formula  space group  system  method  average volume per atom [A^3/atom]  measured
Ta3Cu5  P4/mmm  +2.4% biaxial strain in the (001) plane  r2SCAN  14.1  -
intermetallic BaRh3Sn2  P6/mmm  -2% biaxial strain in the (11-20) plane  r2SCAN  20.7  -
DyZnSi  P-6m2  -  MACE-MPA-0 (machine-learned potential)  19.7  -
indium gallium aluminum nitride InGa3Al4N8  R3m  -  PET-OMat-S (machine-learned potential)  11.7  -
silver scandium aluminum selenide AgSc4AlSe8  P-42m  -2.4% uniaxial strain along [100]  r2SCAN  28.9  -
C18H10Cl2O2S2  P-1  at 3 GPa  r²SCAN+D3(BJ)  9.6  C18H10Cl2O2S2 (P-1) at ambient pressure: volume 11.20 Å³/atom (130 K, diffraction)
lead hydride PbH4  C2/c  -  SCAN+rVV10  14.8  -
cesium sodium arsenide CsNa5As2  Immm  -  BEEF-vdW  34.3  -
Zr2C  P-3m1  -  PET-MAD-S 1.6 (machine-learned potential)  17.9  -
C7Cl9N  Fdd2  -  r²SCAN+D3(BJ)  20.6  -
CGe3Sn8  P3m1  -  PBEsol  28.5  -
sodium calcium hafnium telluride Na2CaHfTe4  P2/m  -  r2SCAN  30.6  -
strontium tungsten titanium oxide Sr2WTiO6  C2/m  -1.6% uniaxial strain along [100]  SevenNet-l3i5 (machine-learned potential)  12.9  -
β-berlinite (AlO4P)  -  -  PBEsol  14.4  AlO4P (P3121): volume 12.86 Å³/atom (diffraction)
C2GeSnTi2  I-4m2  -  PET-OMat-S (machine-learned potential)  17.4  -
Rh5Ni  Cmmm  -  LDA  12.9  -
barium lanthanum tantalum oxide Ba2LaTaO6  P2_1/c  -1.2% biaxial strain in the (010) plane  PET-MAD-S 1.6 (machine-learned potential)  16.0  -
L12 AgPt3  Pm-3m  -  HSE06  15.5  volume 14.83 Å³/atom (diffraction)
Ag2GeHgS2Se2  Fmm2  -  PBEsol  24.1  -
niobium molybdenum carbide Nb4Mo2C3  P3m1  -  PET-OMat-S (machine-learned potential)  13.7  -
Ge3Si3N8  R3  +0.75% biaxial strain in the (0001) plane  PBEsol  10.6  -
intermetallic NiAgSn6  R-3  -  PET-OMat-S (machine-learned potential)  24.7  -
zinc indium tin phosphide ZnIn2SnP4  Fmm2  -  HSE06  24.2  -
HfN2SiTi4  P-6m2  -  SevenNet-0 (machine-learned potential)  14.1  -
yttrium ruthenium zinc carbide Y2RuZnC  P4/mmm  -2% biaxial strain in the (100) plane  optPBE-vdW  18.6  -
wurtzite-stannite Cu2GeS4Zn  -  -  MACE-MPA-0+D3(BJ) (machine-learned potential)  18.4  -
Be4Se5TeZn2  P3m1  -0.5% biaxial strain in the (0001) plane  PBEsol  19.5  -
cesium actinium telluride CsAcTe2  P6_3/mmc  -  PBEsol  44.3  -
SrPbHf2O6  Imm2  -1.5% biaxial strain in the (100) plane  r2SCAN  13.4  -
Cl5Sb  P2_1/c  -  PET-MAD-S 1.6+D3(BJ) (machine-learned potential)  27.2  volume 27.27 Å³/atom (diffraction)
intermetallic LaAg2Cd2  I4/mmm  -  PET-MAD-S 1.6 (machine-learned potential)  23.7  -
intermetallic CrFe3  Pmmn  -  MACE-MPA-0 (machine-learned potential)  10.8  -